| Compound | Space group | Case | Theory | Cell volume per atom [Å³/atom] | experiment |
|---|---|---|---|---|---|
| LaY₃Si₄ | Amm2 | ordered Amm2 structure with 50% unlike-atom pairs | PET-OMAD-S (machine-learned potential) | 22.1 | - |
| IrRh₆In | P4/mmm | - | PBEsol | 14.2 | - |
| Y₄Au₂InGa | R-3m | - | PBEsol | 23.3 | - |
| IrF₄ | Fdd2 | - | PBEsol | 13.0 | - |
| B2 CsBr | - | biaxially strained by -1.6% in the (110) plane | r²SCAN | 39.6 | - |
| Y₂C₃N₆ | C2/m | under uniaxial strain of -1% in the [010] direction | r²SCAN | 12.7 | - |
| La₂Ag₃Al | Fmmm | - | r2SCAN+rVV10 | 23.9 | - |
| ZrRuOsAl | F-43m | - | LDA | 14.9 | - |
| delta-Pd2Al3 | P-3m1 | - | r²SCAN | 15.9 | - |
| Zn₂LaAuTe₄ | P2/m | under 3 GPa pressure | PET-OMat-S (machine-learned potential) | 26.4 | - |
| Zr2Nb2C3 | C2/m | - | HSE06 | 13.6 | - |
| Ag2ScInS4 | P2221 | - | r²SCAN | 24.4 | - |
| Ag₃Mn₃VS₈ | R-3m | - | HISS | 18.9 | - |
| L12 TiPd3 | Pm-3m | - | MEAM (force field) | 14.9 | volume 13.94 Å³/atom (diffraction) |
| Lu₄NO₃ | Pm-3m | - | GAM | 14.0 | - |
| MgTiO₃ | P4mm | - | r2SCAN+rVV10 | 12.2 | MgTiO3 (R-3): volume 10.26 Å³/atom (diffraction) |
| Ag₃Al₅ | Cm | - | HSE06 | 16.6 | - |
| In4NSb3 | R3m | - | MACE-MPA-0 (machine-learned potential) | 30.6 | - |
| Sc₂BiS | R-3m | - | PBEsol | 21.1 | - |
| Y₆In₃O₂ | I4/mmm | biaxially strained by +2.4% in the (001) plane | r²SCAN | 25.3 | - |
| Sr₂MoRhO₆ | R-3 | - | PBEsol | 12.2 | - |
| C₄H₈N₁₀O₈ | P-1 | under 3 GPa pressure | r2SCAN+D4 | 8.5 | C4H8N10O8 (P-1) at ambient pressure: volume 9.79 Å³/atom (296 K, diffraction) |
| BaSe | Pm-3m | - | PBEsol | 30.1 | BaSe (Fm-3m): volume 35.94 Å³/atom (diffraction) |
| CsO3I | R3m | - | PBEsol | 19.6 | volume 20.37 Å³/atom (296 K, diffraction) |